Simulation summary

Compound; Symmetry; System; Functional; Remark; Result; measured
Li2HgSiO4; #121; -; DFT (r2SCAN); -; bulk modulus 89 GPa; -
ScAgSn2; P4/mmm; (212) surface; DFT (r2SCAN); -; work function 4.07 eV; -
Cu2SiSeS2; Imm2; -; DFT (r2SCAN); -; bulk modulus 82 GPa; -
Ti4GeSi3 (012) surface; #11; -; DFT (r2SCAN); -; surface energy 1.74 J/m²; -
α-strontium cyanamide (100) surface; -; -; the study of adsorption in HSE06+D4 (starting from r²SCAN's structures); -; adsorption energy of H by HSE06+D4 1.45 eV; -
CrB-type niobium monoboride (111) surface; #63; -; DFT (r2SCAN); on (111), with the saddle 0.31 eV below the gas; barrier to splitting gaseous NH3 in r2SCAN 0.00 eV; -
ferroelectric orthorhombic hafnium oxide; -; -; hybrid DFT (HSE06); -; "strength of the strongest infrared line in HSE06 545 km/mol per formula unit; strength per volume of all the infrared lines in HSE06 90.48 km/mol per Å³; share of the strongest infrared line in the strength of all, in HSE06 18 %; highest vibration at Γ, without the longitudinal shift, in HSE06 745 cm⁻¹"; HfO2 (P21/c): highest zone-centre phonon 773 cm⁻¹ (Raman scattering)
Ge2BP; #122; -; DFT (r2SCAN); -; "density 4.62 g/cm³; energy above competing phases 224 meV/atom; cohesive energy 4.34 eV/atom"; -
SrO2 (strontium peroxide); #15; -; r²SCAN+rVV10; -; net moment 0.00 μB per atom; -
VWO4; #60; -; DFT (r2SCAN); -; "shear modulus 116 GPa; Young's modulus 299 GPa"; -
HgCd2Se2S; #44; -; r²SCAN+rVV10; -; bulk modulus 56 GPa; -
Ba2LaTaO6; C2/m; -; G0W0 with spin-orbit coupling; -; calculated band gap 5.56 eV; -
CaHg3Sn; #107; -; DFT (r2SCAN); -; volume 26.7 Å³ per atom; -
NaCaAs (102) surface; #129; -; r²SCAN+rVV10; perhaps lowered by a distortion; surface energy 0.41 J/m²; -
Fe5Ga3Ge2; Cmcm; -; DFT (r2SCAN); -; energy of formation -0.05 eV per atom; -
BaAu2Bi2 (110) surface; #11; -; r²SCAN+rVV10; -; surface energy 0.64 J/m²; -
BiTa3O9; #11; -; r²SCAN+rVV10; -; "density 8.98 g/cm³; energy above competing phases 11 meV/atom; cohesive energy 6.92 eV/atom"; -
Zr4VO8; #5; -; r²SCAN+U+rVV10; -; "shear modulus 60 GPa; Young's modulus 154 GPa"; -
Hg2Nb2O7; #227; -; DFT (r2SCAN); -; "density 8.06 g/cm³; energy above competing phases -11 meV/atom; cohesive energy 5.06 eV/atom"; -
WTe7S16; #166; -; HSE06+D3; -; net moment 0.01 μB per atom; -
Be2Sn2AsP3; #5; chlorine at the phosphorus position (ClP); the study of a defect in HSE06 (with r²SCAN's lattice and size correction); -; "defect's donor level by HSE06, below the conduction-band bottom 1.07 eV; defect's acceptor level by HSE06, above the valence-band top 1.12 eV; defect's deepest level by HSE06, from the nearer band edge 0.40 eV"; -
WFeB (210) surface; #62; -; DFT (r2SCAN); on (210), O next to Fe and W, H to B and W; energy of H2O's fragments side by side in r2SCAN -1.19 eV; -
Cd2Zn2TeSe3; #5; -; HSEsol; -; net moment 0.00 μB per atom; -
ZnBe3Te4 (102) surface; #121; -; r²SCAN+rVV10; -; surface energy 0.53 J/m²; -